Computed values

DFT (LDA) gives trigonal TaPt3Se8 (space group P-3m1, trigonal) a N(E) within ~0.4 eV of EF of 0.275 states/eV per atom.
DFT-HSE06 gives tetragonal EuCu2Ga2 (space group P4/nmm, tetragonal) a N(E) within ~0.4 eV of EF of 0.485 states/eV per atom, a near-EF spin polarization of 3.57 % and a largest local spin magnetic moment μ_spin of 6.964 Bohr magnetons.
DFT-PBEsol gives BaGeAsP (space group I212121) an arithmetic mean of the Voigt and Reuss shear moduli of 20.55 GPa, a Hill Young's modulus EH of 53.80 GPa, a maximum phonon frequency at Γ (simulation cell) of 360.9 cm-1, an enthalpy of mixing ΔH_mix from the I-42d end members BaGeP2 and BaGeAs2 of 5.869 meV per atom, a VRH Poisson's ratio of 0.309 and a polycrystalline longitudinal sound velocity of 3.874 km s⁻¹.
PET-MAD-S 1.6 (machine-learned potential) predicts that Zn substituting for Ga in Zr4GaAl (space group P4/mcc) (1 in 4) has a substitution energy E_sub of 0.94 eV.
DFT-PBEsol predicts that a (110) slab of tetragonal V4CrMn (space group P4/mmm, tetragonal) (8.1 Å thick film) has a surface energy per unit area of 3.11 J m-2.
DFT-r2SCAN gives a neutral Al monovacancy in rhombohedral Ba2PdCuAl6 (space group R-3m, rhombohedral) (supercell of 40 atoms) a N(E) within ~0.4 eV of EF of 0.313 states/eV per atom.
DSH predicts that a W-for-Lu substitution in zircon-type LuVO4 (space group I41/amd, tetragonal) (x_W = 25%) (remark: doubtful) has a theoretical largest energy gap near the Fermi level of 2.792 eV. In experiments on undoped LuVO4 (I41/amd), the band gap is 3.79 eV (normal-incidence reflectance maximum).
r2SCAN+rVV10 predicts that a neutral Zn monovacancy (site 1 of 3) in monoclinic SrMg2Zn9 (space group C2/m, monoclinic) (supercell of 36 atoms) has a N(E) within ~0.4 eV of EF of 0.250 states/eV per atom.
HISS gives RuBiPb (space group Fdd2) a theoretical energy gap of 0.00 eV.
DFT (LDA) predicts that orthorhombic BaMgAuGa2 (space group Imm2, orthorhombic) has a N(E) within ~0.2 eV of EF of 0.499 states/eV per atom.
r2SCAN+SOC predicts that Lu substituting for Zr (7-fold site) in Zr5Te4 (space group I4/m) (1 in 15) has a N(E) within ~0.4 eV of EF of 0.653 states/eV per atom.
DFT-PBEsol predicts that a Cu-for-Ir substitution (site 1 of 3) in orthorhombic La2TiIr4Ge3 (space group C222, orthorhombic) (1 of 12 replaced) has a substitution energy E_sub of 1.07 eV.
DFT-r2SCAN gives a neutral Y monovacancy (3-fold site) in orthorhombic Y5Ni2As (space group Fmmm, orthorhombic) (supercell of 32 atoms) a N(E) within ~0.4 eV of EF of 0.800 states/eV per atom.
DFT (LDA) gives orthorhombic CsCaBr3 (space group Cmcm, orthorhombic) a theoretical direct band gap of 4.048 eV.
DFT-HSE06 gives a two-dimensional crystal of W3MoS4Te4 a theoretical largest energy gap near the Fermi level of 1.830 eV and a theoretical gap between the highest occupied and lowest unoccupied levels of 1.830 eV.
RS-DDH gives cubic Fr2TlAlF6 (space group Fm-3m, cubic) a theoretical largest energy gap near the Fermi level of 8.372 eV and a theoretical gap between the highest occupied and lowest unoccupied levels of 8.372 eV.